## Lu2C3N6 (space group C2/m)
r2SCAN results
E_form: -0.96 eV per atom

## YTaO4 (space group Cmc21), on the lattice of LaTaO4
HSEsol results
calculated E_g (direct): 5.306 eV
observed: unstrained YTaO4 (C2/c): band gap = 5.0 eV (transmittance)

## SrPbF6 (space group R-3), using the BaPbF6 cell parameters
MN12-SX results
calculated band gap: 5.18 eV

## thortveitite-type Y2Si2O7
BEEF-vdW results
average volume per atom: 13.4 Å3/atom
observed: volume = 12.92 Å³/atom (280 K, diffraction)